| crystal | space group | case | method | remark | calculated energy gap [eV] | observed |
|---|---|---|---|---|---|---|
| sodalite-type tetracalcium trialuminate | - | - | PBE0@PBE | - | 6.38 | - |
| Nb6O3Si2C | C2 | - | r2SCAN | - | 0.00 | - |
| In3Al2GaP3As3 | Cm | (010) surface, 6.1 Å film | PBE0@PBE | - | 1.70 | - |
| IrPtSi2 | P21/m | - | optB86b-vdW | - | 0.00 | - |
| (11-20) PdPtSbSn surface | P3m1, no. 156 | slab thickness = 6.2 Å | PBEsol | - | 0.00 | - |
| LiSrN | P42/mmc, no. 131 | - | HSEsol | - | 1.09 | - |
| Mg2SnO4 | Pbam | (100) surface, 7.8 Å film | HSE06 | - | 3.21 | - |
| HfSnS2Se2 | - | sheet | PBEsol | - | 0.00 | - |
| Cd2SeTe | P3m1 | - | PBE0@PBE | - | 1.58 | - |
| alpha-GeSe | Pnma | sheet, 3 layers | LDA | - | 0.55 | GeSe (Pnma): band gap 1.26 eV (nanostructure, 4 layers, diffuse reflectance) |
| (100) Ga3AsP2 surface | Cmc21, no. 36 | slab thickness = 17.5 Å | HSE06@PBE | - | 1.90 | - |
| ordered PbTe0.5Se0.5 | P4/mmm, no. 123 | - | LDA | doubtful: the gap is so narrow that the bands may be crossed or inverted | 0.10 | PbTe0.5Se0.5 (alloy, Fm-3m): band gap 0.3 eV (300 K, optical gap) |